Compound	Space group	System	measured	Method	Remark	Result
Ni3Rh	Pm-3m	-	-	PBEsol+DMFT	-	largest screened d-shell local moment in the paramagnetic phase 0.268 Bohr magnetons; largest instantaneous d-shell magnetic moment 1.228 Bohr magnetons; quasiparticle mass renormalization 1.813
AuInSn₂	P4mm	-	-	PBEsol	-	lowest Γ-point phonon frequency excluding acoustic modes (imaginary reported as negative) 38.72 1/cm
In2HfZn3	P4/mmm	-	-	PET-OMAD-S (machine-learned potential)	-	C44 27.47 GPa; ν (Hill average) 0.427
MgLaAgP₂	Cm	-	-	PBEsol	-	cell volume per atom 21.3 Å^3/atom
CrAu₅	C2/m	-	-	HSE06	not the ground state	density of electronic states g(E) within roughly 0.4 eV on either side of the Fermi level 0.263 states/eV per atom; spin polarization near the Fermi level 17.00 %; maximum local spin moment 4.186 Bohr magnetons
Ta2Nb3Mn	R-3m	-	-	WC	-	density of electronic states g(E) within roughly 0.2 eV on either side of the Fermi level 0.549 states/eV per atom
AlN	Fm-3m	-3% biaxial strain in the (110) plane	AlN (F-43m): smallest direct gap = 5.93 eV (film, spectroscopic ellipsometry)	QSGW	-	theoretical minimum direct band gap 9.026 eV
GaBr₂I	C2/m	-	-	r²SCAN+D3(BJ)	-	E_f -1.02 eV atom⁻¹
NaY2AgSe4	P2/m	-3% uniaxial strain along [010], other dimensions held	-	HSE06	-	lowest Γ-point phonon frequency excluding acoustic modes (imaginary reported as negative) 16.64 1/cm
Sr₂Mg₂PdPtSi₄	C222	-	-	r²SCAN+SOC	-	density of electronic states g(E) within roughly 0.2 eV on either side of the Fermi level 0.307 states/eV per atom
Pt2IBr3	P1	-1% biaxial strain in the (001) plane	-	PBEsol	-	theoretical minimum direct band gap 1.232 eV
SrCa₃Rh₄Sn₄	I4mm	-	-	r2SCAN	-	cell volume per atom 23.9 Å^3/atom